DFT results

compound; symmetry; case; functional; remark; result; lab value
tetragonal Al₂CuMn(110) slab; #123; 4.0-Å-thick slab; DFT-r2SCAN; -; "density of states within about 0.2 eV of the Fermi level 0.496 states/eV per atom; spin polarisation near the Fermi level -56.19 %; largest spin moment on one atom 3.507 μB"; -
Bi₂InS₂SbTe₄; -; two-dimensional structure; DFT-r2SCAN; doubtful; electron affinity 4.37 eV; -
tetragonal GaInSe₄Tl₂; #121; -; RPBE; -; calculated band gap 0.79 eV; -
cubic NaH (sodium hydride); #225; (001)-oriented surface, 12.0-Å-thick slab; rSCAN; -; electron affinity 0.77 eV; -
tetragonal ordered Hf₀.₅Ti₀.₅N(110) slab; #123; 8.7-Å-thick slab; r2SCAN+rVV10; -; density of states within about 0.2 eV of the Fermi level 0.436 states/eV per atom; -
rhombohedral InN₅Sc₂Y₂; #160; -; DFT-PBE; -; energy of formation -1.36 eV/atom; -
rhombohedral CSnTeZn(112̄0) slab; #160; 7.6-Å-thick slab; revPBE; -; electron affinity 4.21 eV; -
monoclinic AgF₄H₂Na(010) slab; #12; 8.8-Å-thick slab; DFT-PBEsol; -; "distance between the film's outermost nuclei 7.122 Å; shortest distance between two atoms 1.095 Å"; -
monoclinic ordered Ga₀.₂₅Al₀.₇₅N(010) slab; #8; 6.3-Å-thick slab; DFT-PBE; -; calculated smallest direct gap 2.461 eV; Ga0.25Al0.75N (alloy, wurtzite, P63mc): band gap 5.25 eV (film, 300 K, deep-UV photoluminescence)
trigonal Te (tellurium); #152; (0001)-oriented surface, 6.0-Å-thick slab; r2SCAN+D3(BJ); doubtful: it includes the strain energy of another functional's geometry; surface energy 0.39 J/m2; -
tetragonal stannous fluoride; -; -; DFT-PBEsol; -; "lattice constant a 5.050 Å; lattice constant c 8.246 Å; density 4.950 g/cm³; mean distance to the nearest neighbour 2.107 Å; shortest distance between two atoms 2.107 Å"; SnF2 (monoclinic, C2/c): density 4.875 g/cm³ (single crystal, 293 K, X-ray)
monoclinic H₂MnO₂; #12; cobalt on the manganese site (Co_Mn), 1/6 substitution; DFT-HSE06; -; "calculated gap between filled and empty levels 3.051 eV; net spin moment of the cell 2 μB; largest spin moment on one atom 4.601 μB"; -
hexagonal Al₉BaFe₂; #191; neutral iron vacancy defect (Vac_Fe), 24-atom supercell; DFT-r2SCAN; -; "mean outward shift of the defect site's first shell of neighbours 0.008 Å; largest shift of a host atom 0.086 Å"; -
triclinic Al₁₁Mn₄; -; germanium on the aluminum site (Ge_Al) (site 3 of 6), 1/22 substitution; DFT-PBEsol; -; "lattice constant a 4.990 Å; lattice constant b 5.001 Å; lattice constant c 8.696 Å; mean distance from the doped site to its 12 nearest neighbours 2.696 Å; change in volume per atom -0.116 %"; -
orthorhombic FeHSe₂; #58; magnesium on the iron site (Mg_Fe), +0.8% biaxial strain in the (001) plane (indexed on the ordered cell), 25% Mg doping; DFT-PBE; doubtful: the average over energy may be far from the value at the Fermi level itself, and can even change the other way; "density of states within about 0.4 eV of the Fermi level 0.511 states/eV per atom; spin polarisation near the Fermi level -42.54 %"; -
hexagonal CuLaSi; #194; arsenic on the silicon site (As_Si), 1/8 substitution; DFT-PBEsol; -; "lattice constant a 4.197 Å; lattice constant c 8.153 Å; mean distance from the doped site to its 3 nearest neighbours 2.493 Å; change in volume per atom 0.025 %"; -
monoclinic C₂Hf₃N₄Ti₃; #8; neutral titanium vacancy defect (Vac_Ti) (next to 3 C and 3 N), 36-site supercell, all Δμ = 0 relative to the elemental phases; DFT-PBEsol; -; defect formation energy 5.32 eV; -
monoclinic HfO₄V; #4; -; DFT (LDA); -; net moment 0.17 μB/atom; -
rhombohedral aluminum carbide(112̄0) slab; -; 5.0-Å-thick slab; DFT-PBE; doubtful: it includes the strain energy of another functional's geometry; surface energy 2.07 J/m2; -
rhombohedral CdHgSTe; #160; copper on the cadmium site (Cu_Cd), 1/7 substitution; DFT-PBEsol; -; substitution energy 0.75 eV; -
rock-salt CaTe; Fm-3m; -; WC; doubtful: it includes the strain energy of another functional's geometry; energy of formation -1.73 eV/atom; formation enthalpy -65 kcal/mol (NaCl type, 298 K)
rhombohedral AlInN₄Sc₂(112̄0) slab; #166; 6.3-Å-thick slab; DFT (LDA); doubtful: it includes the strain energy of another functional's geometry; surface energy 2.52 J/m2; -
hexagonal Ni₃Sn(0001) slab; #194; 4.2-Å-thick slab; DFT (LDA); -; density of states within about 0.2 eV of the Fermi level 1.387 states/eV per atom; -
trigonal ordered MoS₁.₅Te₀.₅; #156; neutral sulfur vacancy defect (Vac_S) (site 2 of 3), 24-atom supercell; HSEsol; -; calculated gap between filled and empty levels 0.000 eV; -